First-principles data

When bulk SnS1.25Se0.75 (alloy, P-3m1) is measured, the optical gap is 1.71 eV (300 K, piezoreflectance). With optB88-vdW, we obtain for a 2D sheet of Sn4S5Se3 (Cm) (layer number N = 1) a theoretical smallest valence-to-conduction band gap at the same k-point of 0.985 eV.

Measurements on bulk MgO (rock-salt, Fm-3m) find a band gap of 7.8 eV (approximate). Calculations on the (001) facet of periclase (magnesium monoxide) (4.2 Å slab) with DFT (PBEsol) yield a theoretical smallest valence-to-conduction band gap at the same k-point of 3.415 eV.